Computed values

Calculations on NiB2O4 (C2/c) (spins parallel) with DFT (r2SCAN) yield a net magnetic moment of 0.29 μB per atom.

Calculations on Br7 K3 Si1 (P4/mbm) with DFT (r2SCAN) (remark: doubtful) yield a hole mass (harmonic mean over directions) of 1.232 m_e.

Calculations on Sn3 Te4 (R-3m) with LDA (VWN) yield a density of states within about 0.2 eV of the Fermi level of 0.245 states/eV per atom.

With BEEF-vdW, we obtain for Mn1 O8 V3 Zn2 (R-3m) (-0.75% biaxial strain in the (0001) plane) a net magnetic moment of 0.71 μB per atom.

Calculations on Y2PdAg (Fm-3m) with WC yield a volume of 21.8 Å³ per atom.

Calculations on Ba1 Co1 H6 Na1 (F-43m) with hybrid DFT (HSE06) yield a formation energy of -0.45 eV per atom.

With DFT (PBEsol), we obtain for C2 Hf2 Ta1 (R-3m) a formation energy of -0.78 eV per atom.

With DFT (PBEsol), we obtain for Ag1 Au1 Ni6 Zn4 (I4/mmm) a formation energy of -0.13 eV per atom.

Experiment gives unstrained InN (P63mc) a band gap of 0.7 eV (300 K, direct). With DFT (LDA), we obtain for B1 InN (-2.4% biaxial strain in the (001) plane) a computed smallest direct gap of 1.346 eV.

With DFT (PBEsol), we obtain for Ta1 Ti2 W5 (P4_2/mmc) a density of states within about 0.4 eV of the Fermi level of 1.011 states/eV per atom.

With HSE12s, we obtain for BeCd3SeTe3 (Amm2) (on the lattice of BeZn3SeTe3) a computed band gap of 2.27 eV.

Calculations on Ag1 Al1 Se2 (P-4m2) (-3% biaxial strain in the (001) plane) with hybrid DFT (HSE06) yield a strain normal to the (001) plane of 3.371 %.

With PET-OMat-S+D3(BJ) (machine-learned potential), we obtain for Cd4Hg2SeSTe4 (C222) (+1% biaxial strain in the (001) plane, other dimensions held) an energy relative to the unstrained cell of 1.797 meV/atom and a mean in-plane stress, positive in tension of 0.869 GPa.

With DFT (r2SCAN), we obtain for Nb3 Ru1 (Cmcm) (+3% biaxial strain in the (001) plane) a volume of 17.2 Å³ per atom.

Calculations on Ag1 Cu2 Sb1 Se4 (I-42m) with r²SCAN+D4 yield a computed band gap of 0.00 eV.

Calculations on Pb5 S3 Te3 Zn1 (P3m1) with WC (remark: doubtful: the gap is so narrow that the bands may be inverted) yield a mean electron effective mass of 0.19 electron masses.

With DFT (r2SCAN), we obtain for TiSi (Cmmm) (remark: without LO-TO splitting) a highest zone-center phonon frequency of 366 cm⁻¹.

Calculations on Ni4 Pt1 (I4/mmm) (no spin) with DFT (PBEsol) yield a computed band gap of 0.00 eV.

With TASK, we obtain for Ga1 In1 S2 Se1 (Cmc2_1) a computed smallest direct gap of 2.784 eV.

In the lab, MgCrF6 (R-3) shows a = 5.091 Å (LiSbF6 type). With DFT (PBEsol), we obtain for MgCrF6 (R-3) a lattice constant a of 5.105 Å, a lattice constant c of 13.17 Å, a density of 3.188 g/cm³ and a mean distance to the nearest neighbour of 1.844 Å.

With DFT (LDA), we obtain for O6 Pd1 Pt1 Se2 (P-1) (-3% uniaxial strain along [001]) a computed band gap of 0.69 eV.

Calculations on Ag3 Cr1 Te4 (Ima2) with DFT (r2SCAN) yield a density of states within about 0.4 eV of the Fermi level of 0.581 states/eV per atom, a spin polarisation near the Fermi level of 31.01 %, a largest spin moment on one atom of 3.348 μB and an energy relative to the P-43m order of 9.136 meV/atom.

With hybrid DFT (HSE06), we obtain for Br2 C1 Se4 (Pna2_1) a computed band gap of 2.23 eV.

Calculations on Cd1 Mn1 Ni2 (I4/mmm) with DFT (LDA) yield a net magnetic moment of 0.00 μB per atom.

With DFT (PBEsol), we obtain for Sb3 Sc2 Y1 (I4/mmm) a density of states within about 0.2 eV of the Fermi level of 0.180 states/eV per atom, a shear modulus (Hill average) of 36.94 GPa, a Young's modulus (Hill average) of 94.01 GPa, an elastic constant C11 of 114.5 GPa, an elastic constant C12 of 69.67 GPa and an elastic constant C13 of 20.87 GPa.

With revTPSS, we obtain for AuAgPd2In2 (P3m1) a density of states within about 0.2 eV of the Fermi level of 0.384 states/eV per atom.

With PET-OMat-S (machine-learned potential), we obtain for Pb5Sn3 (P4/mmm) a lowest optical phonon at the zone centre (negative if imaginary) of 13.16 cm⁻¹.

With vdW-DF2, we obtain for Mg2AgF5 (Cmcm) (remark: doubtful) a hole mass (harmonic mean over directions) of 4.878 m_e.

When unstrained Al1 Fe2 Mn1 (Fm-3m) is measured, the saturation moment per atom is 0.395 μB (magnetization). Calculations on Al1 Fe2 Mn1 (P4/mmm) (on the lattice of MnFe2Ga) with DFT (r2SCAN) yield a net magnetic moment of 2.01 μB per atom.

With SevenNet-l3i5 (machine-learned potential), we obtain for Ba2 Cd2 Cu2 Te5 (P1) (P1 order with 59% unlike pairs) a bulk modulus of 30 GPa.

With optB88-vdW, we obtain for Cu1 P2 Si1 (I-42d) a volume of 18.6 Å³ per atom.

Calculations on Al1 Cu5 Ni2 (C2/m) with DFT (r2SCAN) yield a density of states within about 0.2 eV of the Fermi level of 0.381 states/eV per atom.